Calculated properties

- rhombohedral CaLa₂Si₂S₂ (R3̄m, rhombohedral): DFT (r2SCAN) bulk modulus 74 GPa
- cubic KAu (Fm3̄m, cubic): r²SCAN+rVV10 magnetic moment 0.0 μB per atom
- orthorhombic V₃MoN₄ (Fmm2, orthorhombic): DFT (r2SCAN) shear modulus 270 GPa, Young's modulus 648 GPa
- tetragonal Ti₂Re (I4/mmm, tetragonal): DFT (r2SCAN) largest atomic moment 0.49 μB, magnetisation 0.31 T, size of the spin polarisation at Fermi level 31 %, lead of parallel spins over the best other order 6.2 meV per magnetic atom
- Tl2HgS2 (P-1): hybrid DFT (HSE06) calculated least direct gap 1.55 eV
- monoclinic Y₂GeO₅ (C2/m, monoclinic), temperature: 300: Boltzmann equation in PET-MAD, on a structure that the potential relaxed and DFT didn't share of the lattice thermal conductivity that is tunnelling between modes at 300 K by the Boltzmann equation in a learned potential 3.50 %, share of the heat-carrying phonons' scattering that is by four-phonon collisions at 300 K by the Boltzmann equation in a learned potential 2.5 %, free path beyond which half of the heat is carried at 300 K by the Boltzmann equation in a learned potential 67.3 nm, lattice thermal conductivity along a at 300 K by the Boltzmann equation in a learned potential 10.21 W/(m K), lattice thermal conductivity along b at 300 K by the Boltzmann equation in a learned potential 14.84 W/(m K), lattice thermal conductivity along c at 300 K by the Boltzmann equation in a learned potential 15.16 W/(m K)
- MgTi4S7 (P-3m1): r²SCAN+rVV10 plasma frequency along b 1.95 eV, plasma frequency along c 0.01 eV, highest plasma frequency of any direction 1.95 eV
- trigonal Ni₂Cr₂Ge₂O₉ (P3̄c1, trigonal): r²SCAN+U formation energy -1.9 eV per atom
- orthorhombic Ag₂Ti₂VO₆(PO₄) (Pna2₁, orthorhombic): r²SCAN+rVV10 energy above competing phases 53 meV/atom, cohesive energy 5.70 eV/atom
- orthorhombic CdTiO₃ (Pna2₁, orthorhombic): HSEsol calculated least direct gap 3.94 eV, calculated band gap with spin-orbit coupling 3.93 eV, density 6.48 g/cm³, energy above competing phases 29 meV/atom; vs measured: CdTiO3 (orthorhombic, Pnma): density 6.5 g/cm³ (298 K); CdTiO3 (Pnma): band gap 2.8 eV (powder, diffuse reflectance)
- AlZr6N4 (Cmcm): DFT (r2SCAN) plasma energy in r2SCAN 3.02 eV, resistivity at 300 K of a square wire 8 nm wide in r2SCAN 47.3 μΩ cm, phonon-limited resistivity at 77 K by Ziman's formula 7.02 μΩ cm, Drude lifetime of the electrons at 300 K in r2SCAN 8.0 fs, rise of the phonon-limited resistivity with temperature at 300 K in r2SCAN 0.415 % per K, ratio of the highest to the lowest resistivity by direction in r2SCAN 3.28
- tetragonal Mg₃Pt₂H₂ (I4/mmm, tetragonal): DFT (r2SCAN) formation energy -0.5 eV per atom
- omega-Zr: anisotropic Eliashberg theory in r²SCAN superconducting temperature by anisotropic Eliashberg theory in r2SCAN, with any correction for spin-orbit coupling 2.1 K
- tetragonal MgIn₂GeN₄ (I4̄, tetragonal): r²SCAN+rVV10 shear modulus 72 GPa, Young's modulus 186 GPa
- tetragonal HfNb₂Cu (P4/nmm, tetragonal), spin-orbit: if heavy: Eliashberg theory (on r²SCAN's linear response, with PBEsol's spin-orbit correction) coherence length without defects in r2SCAN, with any correction for spin-orbit coupling 16 nm, spread of the superconducting gap over the Fermi surface in r2SCAN, with any correction for spin-orbit coupling 47 %, product of λ and the phonons' mean square energy in r2SCAN, with any correction for spin-orbit coupling 305 meV²
- monoclinic Ca₇LaPt₂ (C2/m, monoclinic), (111̄)-oriented surface: DFT (r2SCAN) surface energy 0.5 J/m²